Computed values

Within DFT-r2SCAN, IrTi3 [Immm] is found to have a volume of 16 Å³ per atom. When IrTi3 (Pm-3n) is measured, the volume is 15.64 Å³/atom (diffraction).

Within AM05, ordered In0.4Ga0.2Al0.4Sb [R3m] (pressurized to 2 GPa) is found to have a volume of 30 Å³ per atom.

ordered In0.6Ga0.4N [R3m] was studied in DFT-HSE06, where its volume equals 14 Å³ per atom.

Within r²SCAN+SOC, IrTa2Ti [Fm-3m] is found to have a volume of 16 Å³ per atom.

GeNbY [P4/nmm] was studied in HISS, where its volume equals 21 Å³ per atom.

Hf2S6Sn [C2/m] was studied in SevenNet-l3i5+D3(BJ) (machine-learned potential), where its volume equals 22 Å³ per atom.

Within optB88-vdW, CaTiAu2Ge [I-4m2] is found to have a volume of 21 Å³ per atom.

BaRhSiO6 [P312] was studied in DFT-HSE06, where its volume equals 14 Å³ per atom.

Within WC, Al2CuSi [P63/mmc] is found to have a volume of 15 Å³ per atom.

L21 AlNbRu2 (ε_biax = +1% in the (001) plane) was studied in MS0, where its volume equals 15 Å³ per atom. Measurements on unstrained AlNbRu2 (Fm-3m) find a volume of 14.43 Å³/atom (diffraction).

AlTaTiW [F-43m] was studied in DFT (LDA), where its volume equals 16 Å³ per atom.

Within DFT-r2SCAN, Hg2MgMn2Te5 [Imm2] (remark: not the ground state) is found to have a volume of 34 Å³ per atom.

Cd2SSeTeZn [C2] was studied in Stillinger-Weber (force field), where its volume equals 27 Å³ per atom.

Within DFT-r2SCAN, Ge2V [I4/mmm] is found to have a volume of 14 Å³ per atom.

Within DFT-HSE06, F6NiSn [R-3] (pressurized to 5 GPa) is found to have a volume of 12 Å³ per atom. Measurements on F6NiSn (R-3) at ambient pressure find a volume of 13.18 Å³/atom (diffraction).

Mg2CdHgS2Se2 [Pmm2] (+1.5% biaxial strain in the (010) plane) was studied in DFT-PBEsol, where its volume equals 26 Å³ per atom.

InRu2Zr [Cmmm] was studied in DFT-PBEsol, where its volume equals 17 Å³ per atom.

Within DFT-HSE06, AuIn3Ti4 [P4/mmm] is found to have a volume of 18 Å³ per atom.

Within DFT-HSE06, cubic S2Ti (ε_biax = -0.75% in the (110) plane) is found to have a volume of 19 Å³ per atom. Experimentally, unstrained S2Ti (C2/m) has a volume of 39.12 Å³/atom (diffraction).

Within HSE03+SOC, Cu2MgTa [Pmmm] is found to have a volume of 15 Å³ per atom.

Within WC, Ba2O4PbSr [P4/mmm] is found to have a volume of 19 Å³ per atom.

Ca2ZnAuN [P4/mmm] was studied in OFR2, where its volume equals 19 Å³ per atom.

Within DFT-HSE06, Cu2MgSi2Sr [P-3m1] is found to have a volume of 18 Å³ per atom.

Within GFN1-xTB (tight binding), Al3As2P [Cmc21] is found to have a volume of 21 Å³ per atom.